First-principles data

| crystal | symmetry | case | method | remark | mean atomic volume [Å³ per atom] | experiment |
|---|---|---|---|---|---|---|
| PtPdSi4 | P4/mmm | at 5 GPa | r2SCAN meta-GGA | - | 15.5 | - |
| Hf2ZrAl3 | Cmmm | - | OFR2 | - | 18.5 | - |
| Mg5HgO6 | Amm2 | - | r2SCAN meta-GGA | - | 12.1 | - |
| trigonal In₆P₅Sb | P3m1, no. 156 | - | r2SCAN meta-GGA | - | 27.2 | - |
| Hf2ZrTa3Cr6 | Cmmm | - | DFT (PBEsol) | - | 15.2 | - |
| CoB | Pnma | +3% biaxial strain in the (010) plane | DFT (PBEsol) | - | 7.8 | unstrained CoB (Pnma): volume = 7.86 Å³/atom (diffraction) |
| cubic CrMnCoSi | F4̄3m, no. 216 | - | r2SCAN-L | doubtful | 11.4 | - |
| SrLiSb | P-6m2 | - | r2SCAN meta-GGA | - | 28.9 | SrLiSb (Pnma): volume = 27.29 Å³/atom (diffraction) |
| hexagonal Sc₂SbBi | P6₃/mmc, no. 194 | - | BEEF-vdW | - | 27.1 | - |
| tetragonal PdAu₂In | P4/mmm, no. 123 | - | MS0 | - | 16.9 | - |
| orthorhombic Ti₂NbSn | Ama2, no. 40 | - | r2SCAN meta-GGA | - | 18.1 | - |
| hexagonal Fe₃Zn | P6̄m2, no. 187 | - | r2SCAN meta-GGA | - | 10.7 | - |
| Sr2AuP | R3m | - | DFT (PBEsol) | - | 30.4 | - |
| NiSi | Pmmn | - | r2SCAN meta-GGA | - | 11.3 | NiSi (Pnma): volume = 12.10 Å³/atom (diffraction) |
| cubic TaW₂Mo | F4̄3m, no. 216 | - | PET-OMAD-S (machine-learned potential) | - | 16.0 | - |
| LaLu3Ag4O4 | I4mm | - | MACE-MPA-0 (machine-learned potential) | - | 18.6 | - |
| HfCuAg | I4mm | - | AM05 | - | 16.2 | - |
| trigonal LaAgZnSb₂ | P3m1, no. 156 | - | DFT-LDA | - | 25.4 | - |
| monoclinic Pb₃WO₆ | C2/m, no. 12 | - | HSE06 hybrid DFT | - | 15.6 | - |
| ε-cobalt monosilicide | - | -1.2% [110] uniaxial strain | PET-OMat-S (machine-learned potential) | - | 10.8 | - |
| rhombohedral In₅NAs₄ | R3m, no. 160 | - | PET-OMAD-S (machine-learned potential) | - | 25.5 | - |
| cubic TiNiCuAl | F4̄3m, no. 216 | external pressure of 4 GPa | HSE06 hybrid DFT | - | 12.6 | - |
| rhombohedral TiFeCo₃Au | R3m, no. 160 | - | DFT (PBEsol) | doubtful | 12.3 | - |
| cubic GaAl₃N₄ | P4̄3m, no. 215 | (111) in-plane biaxial strain of +0.75% | r2SCAN meta-GGA | - | 10.8 | - |